Calculated properties

Task: estimate the GGA-PBEsol result for ordered Cd0.25Zn0.75O in No. 166 (biaxially strained by -1% in the (0001) plane) (remark: doubtful: the gap is so narrow that the bands may be inverted).
Answer: average electron effective mass 0.15 m₀

Task: estimate the SCAN+rVV10 result for NaYbO2 in R-3m.
Answer: average electron effective mass 0.39 m₀

Q: What does GGA-PBEsol give for ordered Mg0.625Zn0.375S in No. 6?
A: The calculated energy gap is 2.70 eV.

Task: estimate the LDA result for Bi3Ga3Au4 in No. 156 (biaxially strained by +1% in the (0001) plane, cell otherwise fixed).
Answer: DOS within ~0.2 eV of EF 0.419 states/eV per atom

Experiment gives GaP (F-43m) a density of 4.13 g/cm³ (theoretical density).
Task: estimate the r²SCAN result for rock-salt GaP.
Answer: unit-cell edge length a 5.119 Å, calculated density 4.987 g/cm3 and average nearest-neighbor distance 2.559 Å

Q: What does r²SCAN give for RuMnGdGe2 in No. 119 (biaxially strained by +3% in the (001) plane, cell otherwise fixed)?
A: The DOS within ~0.2 eV of EF is 0.295 states/eV per atom, the spin polarization P close to the Fermi level is -35.76 % and the largest atomic spin magnetic moment is 6.892 μB.

Q: What does MACE-MPA-0+D3(BJ) (machine-learned potential) give for Ag2TeBr6 in No. 148?
A: The single-crystal elastic constant C44 is 6.44 GPa and the ν_VRH is 0.323.

Task: estimate the PBEsol+DMFT result for NiRe5 in No. 123.
Answer: maximum dynamically screened moment of a d shell in the paramagnetic state 0.108 μB, max. d-shell μ_inst 1.068 μB and m*/m_band 1.084

Q: What does HSE give for BiIn3Au2Ag10 in No. 47?
A: The DOS within ~0.4 eV of EF is 0.244 states/eV per atom.

Q: What does GGA-PBEsol give for Zr4CN in No. 65?
A: The heat of formation is -1.03 eV/atom.

Task: estimate the r²SCAN result for CoNi2Si in No. 216.
Answer: single-crystal elastic constant C44 135.0 GPa and ν_VRH 0.422

Task: estimate the PET-OMAD-S (machine-learned potential) result for tetragonal TiCaO3 (uniaxial strain ∥ [100]: +1.6%).
Answer: total energy per atom referenced to zero strain 2.034 meV atom⁻¹ and uniaxial stress σ (positive in tension) 3.653 GPa

Q: What does GGA-PBEsol give for Al3In2AsP4 in No. 160 (biaxially strained by -0.8% in the (0001) plane)?
A: The volume is 22.5 Å³ per atom.

In the lab, NiTe2 (P-3m1) shows a volume of 22.94 Å³/atom (diffraction).
Task: estimate the SCAN result for NiTe2 in No. 205.
Answer: volume 21.0 Å³ per atom

Q: What does HSE give for PdCaO3 in No. 194 (external pressure of 8 GPa)?
A: The calculated Eg^dir is 3.397 eV and the hole effective mass mh* harmonically averaged over directions is 2.037 m₀.

Task: estimate the SevenNet-0 (machine-learned potential) result for RhFe4Ti5 in No. 123.
Answer: volume 13.4 Å³ per atom

Q: What does PET-OMAD-S (machine-learned potential) give for In3Ga5As8 in R3m (R3m order with 38% unlike pairs)?
A: The heat of formation is -0.24 eV/atom.

Task: estimate the r2SCAN+rVV10 result for TiHf4Se5Te5 in No. 156 (uniaxial strain ∥ [1-100]: +0.75%).
Answer: mean transverse strain ε_trans -0.091 %

Q: What does PET-OMat-S (machine-learned potential) give for Nb2Ta2SiC2 in No. 160 (biaxially strained by +1.2% in the (0001) plane)?
A: The total energy per atom referenced to zero strain is 3.169 meV atom⁻¹ and the half-trace of the in-plane stress tensor (compression negative) is 2.913 GPa.

Q: What does EAM (force field) give for Pt3Cu3Co2 in No. 6?
A: The K0 is 182 GPa.

Task: estimate the GGA-PBEsol result for Hf3Ta3GeSi2 in No. 189.
Answer: calculated energy gap 0.00 eV

Q: What does rev-vdW-DF2 give for PtHf3S2Se6 in No. 10 (uniaxial strain ∥ [010]: -0.5%)?
A: The volume is 23.3 Å³ per atom.

Q: What does r2SCAN+D3(BJ) give for Pt4Zr3Sb4 in No. 121 (remark: doubtful)?
A: The hole effective mass mh* harmonically averaged over directions is 0.496 m₀.

Q: What does MACE-MPA-0 (machine-learned potential) give for InZn2PN4 in No. 82 (remark: without LO-TO splitting)?
A: The highest phonon wavenumber at q = 0 (without LO–TO splitting) is 783 cm-1.